At the r2SCAN+U level, NaCrTiO4 (Imma) shows a formation energy relative to the convex hull of 47 meV/atom and a volumetric mass density of 3.91 g/cm^3.

According to r²SCAN, ScMgInGa (Pmmm) has a formation energy from the elements of -0.44 eV per atom.

At the r2SCAN + SOC level, Rb3AsSe4 (Pnma) shows a SOC-induced valence-band spin splitting of 0.00 meV, a valence-band spin-splitting constant of 0.00 eV Å, a conduction-band spin splitting Δ_c of 0.00 meV and a spin-splitting coefficient α for conduction electrons of 0.00 eV Å.

At the r²SCAN level, ruthenium-99 Mössbauer spectra of Y12Ru6Bi (Im-3) shows a Ru IS vs. Ru metal of 0.13 mm/s, a Ru quadrupole coupling constant of 0.95 mm/s, an electric field gradient V_zz at Ru of 12.2 ×10²¹ V/m² and a Ru-site field-gradient asymmetry parameter of 0.51.

At the r2SCAN+U level, Cs2NiAtO6 (C2/m) shows a m_e* along b of 5.1 m0 and an effective electron mass in the c direction of 24 m0.

According to r²SCAN, HfIrPtCu (Pmmm) has a resistivity–mean free path product along the worst axis of 34.3 ×10⁻¹⁶ Ω m².

According to r2SCAN+U, orthoferrite SmFeO3 (Pnma) has a V/N of 11.7 Å3/atom. In the lab, it shows a volume of 11.63 Å³/atom (diffraction).

According to r²SCAN, Zr10BSb6 (P-31m) has a formation energy from the elements of -0.86 eV per atom.